Calculated properties

| formula | symmetry | case | lab value | method | remark | result |
|---|---|---|---|---|---|---|
| ordered Hf0.5Zr0.5O2 | Pmmn, No. 59 | +1.5% equibiaxial strain in (001), other strain components zero | - | r2SCAN | - | avg. NN distance rNN 2.077 Å; d_min(O–first shell) 2.071 Å; maximum distance from O to its first-shell neighbors 2.083 Å |
| V5B2Si | I4/mcm, No. 140 | - | - | PET-OMat-S (machine-learned potential) | - | formation enthalpy -0.7 eV/atom |
| Zr3SSe5 | - | isolated sheet, with the lattice vectors of Pt3SSe5 | - | RPBE | - | ionization potential 5.5 eV |
| InGa3Al3N7 | Cm | - | - | PET-OMAD-S (machine-learned potential) | - | volume per atom 12 Å3/atom |
| 2H-GaSb | - | - | - | PBE | - | volume per atom 30 Å3/atom |
| ordered Ba0.5Sr0.5ZrO3 | P4/mmm, No. 123 | - | - | revPBE | doubtful: it includes the strain energy of another functional's geometry | relative total energy (Amm2 phase taken as zero) 0.23 meV/atom |
| ZnSO4 | F-43m, No. 216 | - | ZnSO4 (Pnma): volume 11.55 Å³/atom (diffraction) | PBEsol | - | volume per atom 20 Å3/atom |
| YScSi2O7 | C2 | +2% biaxial strain in the (010) plane | - | GW (G0W0 from PBEsol) | - | calculated band gap 7.2 eV |
| TiTaGeSi3 | C222, No. 21 | under biaxial strain of -1.5% in the (010) plane | - | PBEsol | - | volume per atom 14 Å3/atom |
| Zr2PtNiSi4 | Pm | - | - | LDA | - | DOS within ~0.2 eV of EF 0.290 states/eV per atom |
| ordered GaAs0.5Sb0.5 | P3m1, No. 156 | with the lattice vectors of In2AsSb | - | PBEsol | - | lowest zone-centre optic mode frequency (negative when imaginary) 50.80 cm^-1 |
| ordered CuS0.5Se0.5 | P3m1, No. 156 | under biaxial strain of +1.5% in the (0001) plane | - | vdW-DF2 | - | DOS within ~0.4 eV of EF 0.320 states/eV per atom |
| VSi3 | Pm-3n, No. 223 | with the lattice vectors of VGe3 | - | PW91 | - | DOS within ~0.2 eV of EF 0.544 states/eV per atom; DOS spin polarization near EF -42.28 %; largest on-site spin moment 1.373 Bohr magnetons |
| As | P63/mmc, No. 194 | - | - | CHGNet 0.3.0 (machine-learned potential) | doubtful: it includes the strain energy of another functional's geometry | relative total energy (Pm-3m phase taken as zero) 136.9 meV/atom |
| W3Ta | P2/m, No. 10 | - | - | PET-MAD-S 1.6 (machine-learned potential) | - | lowest zone-centre optic mode frequency (negative when imaginary) 133.2 cm^-1 |
| SrSi6N8 | Imm2, No. 44 | uniaxial strain ∥ [001]: -1.5% | - | PBEsol | doubtful | hole conductivity effective mass (directional harmonic mean) 1.615 m0 |
| YScAlN3 | Cm, No. 8 | +3% strain along [010], no Poisson relaxation | - | PBEsol | doubtful | electron band mass 0.30 m0 |
| ordered Sn0.125Si0.375Ge0.5 | Pmm2, No. 25 | - | - | PET-OMat-S (machine-learned potential) | - | volume per atom 24 Å3/atom |
| HfZn2Ga | P4/mmm, No. 123 | - | - | r2SCAN | - | DOS within ~0.2 eV of EF 0.260 states/eV per atom; avg. Fermi velocity vF 7.780 10⁵ m/s; Hill shear modulus 76.01 GPa; isotropic Young's modulus in the Voigt–Reuss–Hill (VRH) scheme 187.5 GPa; elastic tensor component C11 207.7 GPa; elastic tensor component C12 83.19 GPa |
| ordered Zn0.5Cd0.5In2Se4 | C2, No. 5 | uniaxial strain ∥ [001]: -0.5% | - | r2SCAN | - | unit-cell parameter a 8.243 Å; cell length b 11.72 Å; lattice parameter c 8.215 Å; density 5.311 g/cm3; avg. NN distance rNN 2.562 Å; d_min(Se–first shell) 2.485 Å |
| ordered Ge2.5Si0.5N4 | I-4, No. 82 | - | - | PBEsol | - | calculated direct band gap 2.166 eV |
| CuAuGe2 | Pmn21, No. 31 | - | - | PET-OMat-S (machine-learned potential) | - | volume per atom 18 Å3/atom |
| MoTiTe4 | P4/mmm | +0.75% biaxial strain in the (001) plane | - | PBEsol | - | volume per atom 25 Å3/atom |
| InGa5N6 | P31m, No. 157 | under biaxial strain of -2% in the (10-10) plane | - | PBEsol | - | calculated band gap 1.5 eV |
| ZnSiN2 | P21/c, No. 14 | under biaxial strain of -1.5% in the (001) plane | - | LDA | - | strain energy Es 5.336 meV/atom; average in-plane normal stress (+ tensile, − compressive) -5.474 GPa |
| ordered CuSn0.5Si0.5O2 | P-3m1, No. 164 | - | - | rVV10 | doubtful: it includes the strain energy of another functional's geometry | formation enthalpy -1.0 eV/atom |
| PbZnTe2 | P-6m2, No. 187 | at 1.5 GPa | - | PBE+D3(BJ) | - | volume per atom 34 Å3/atom |
| Na2SnV3O8 | Cc, No. 9 | - | - | PBE+U | - | net spin moment 0.4 Bohr magnetons per atom |
| ordered Cd0.5Hg0.5Se0.25Te0.75 | Cm, No. 8 | [100]–[010] shear strain: +3.38% | - | HSE06 | - | calculated band gap 0.2 eV |
| ScGa2AlN4 | P3m1 | +3.6% biaxial strain in the (0001) plane, other dimensions held | - | r2SCAN | - | hole conductivity effective mass (directional harmonic mean) 0.659 m0 |
| KB12Si | P4/mmm, No. 123 | - | - | SevenNet-l3i5 (machine-learned potential) | - | formation enthalpy 0.2 eV/atom |
| HfZrTiN3 | Imm2, No. 44 | under biaxial strain of -1.6% in the (001) plane | - | PBE | - | volume per atom 11 Å3/atom |